Computed values

HSE06 predicts that SiPN (Pnma) has a calculated Eg^dir of 2.56 eV.
HSE06+D3 predicts that ThPbO4 (P2/c) has a calculated Eg^dir of 3.09 eV, a bandgap calculated with spin–orbit coupling (SOC) of 2.92 eV, a density of 10.06 g cm⁻³ and an energy above the convex hull of competing phases of 50 meV per atom.
HSE06 predicts that AlAgSeS (I2_12_12_1) has a calculated Eg^dir of 2.78 eV and a bandgap calculated with spin–orbit coupling (SOC) of 2.69 eV.
HSE06 gives InN (P6_3mc) a calculated Eg^dir of 0.53 eV and a bandgap calculated with spin–orbit coupling (SOC) of 0.52 eV. When InN (phase not stated) is measured, the band gap is 0.7 eV (typical value). When InN (wurtzite, P63mc) is measured, the band gap is 0.7 eV (298 K, approximate).
HSE06 predicts that ReZnSbO7 (P-3) has a calculated Eg^dir of 4.39 eV and a bandgap calculated with spin–orbit coupling (SOC) of 4.34 eV.
r²SCAN gives Ra2ZnTeO6 (Fm-3m) a calculated Eg^dir of 1.18 eV and a bandgap calculated with spin–orbit coupling (SOC) of 1.18 eV.
HSE06 predicts that LiGeSeS (P-1) has a calculated Eg^dir of 2.36 eV and a bandgap calculated with spin–orbit coupling (SOC) of 2.35 eV.
HSE06 predicts that NaKSbAsF10 (P1) has a calculated Eg^dir of 5.14 eV and a bandgap calculated with spin–orbit coupling (SOC) of 4.96 eV.
r²SCANh gives ordered Sr0.5Ca0.5O2 (C2) a calculated Eg^dir of 5.21 eV, a bandgap calculated with spin–orbit coupling (SOC) of 4.71 eV, a density of 3.85 g cm⁻³ and an energy above the convex hull of competing phases of 20 meV per atom.
HSE06 gives In2O5C (Pbam) a calculated Eg^dir of 3.61 eV and a bandgap calculated with spin–orbit coupling (SOC) of 3.48 eV.
HSE06 gives Be5Sb2Te4 (Pnma) a calculated Eg^dir of 1.53 eV and a bandgap calculated with spin–orbit coupling (SOC) of 0.78 eV.
r²SCAN predicts that alpha-Ga4GeO8 (C2/m) has a calculated Eg^dir of 3.08 eV.
HSE06 gives 2H-NbLiS2 (P6_3/mmc) a calculated Eg^dir of 1.99 eV and a bandgap calculated with spin–orbit coupling (SOC) of 1.14 eV.
PBEsol gives VCu3O4 (I-42m) a calculated Eg^dir of 0.24 eV. Measurements on it find an optical gap of 1.17 eV (roughly, at an unstated temperature, by diffuse reflectance, on a powder).
HSE06 predicts that Al3BC (R3m) has a calculated Eg^dir of 1.18 eV.
r²SCAN predicts that VSc2O4 (P-1) has a calculated Eg^dir of 0.88 eV.
HSE06 predicts that OsC2O2I2 (P-1) has a calculated Eg^dir of 3.43 eV and a bandgap calculated with spin–orbit coupling (SOC) of 3.14 eV.
HSE06 gives ordered Mg0.25Cd0.25Zn0.5Se (I-4) a calculated Eg^dir of 2.42 eV and a bandgap calculated with spin–orbit coupling (SOC) of 2.28 eV.
HSE06 gives MgWO4·H2O (P21/c) a calculated Eg^dir of 6.43 eV and a bandgap calculated with spin–orbit coupling (SOC) of 6.37 eV.
HSE06 predicts that GaScCaO4 (Pnma) has a calculated Eg^dir of 5.46 eV, a density of 4.07 g cm⁻³ and an energy above the convex hull of competing phases of 41 meV per atom.
HSE06 gives NaSi6N4 (Cc) a calculated Eg^dir of 2.37 eV.
HSE06 gives NaSnP (P3m1) a calculated Eg^dir of 1.92 eV.
r²SCANh predicts that Rb2PtGeTe4 (I4/mcm) has a calculated Eg^dir of 1.78 eV, a bandgap calculated with spin–orbit coupling (SOC) of 1.79 eV, a density of 5.63 g cm⁻³ and an energy above the convex hull of competing phases of 44 meV per atom.
HSE06+D3 gives In2CdSe4 (R-3m) a calculated Eg^dir of 0.87 eV, a bandgap calculated with spin–orbit coupling (SOC) of 0.74 eV, a density of 5.78 g cm⁻³ and an energy above the convex hull of competing phases of 45 meV per atom. Experiment gives In2CdSe4 (tetragonal pseudocubic, P-42m) a density of 5.54 g/cm³. Experiment gives In2CdSe4 (α, P-42m) a band gap of 1.55 eV (indirect, photoconductivity). Experiment gives In2CdSe4 (β) a smallest direct gap of 1.49 eV (300 K, absorption).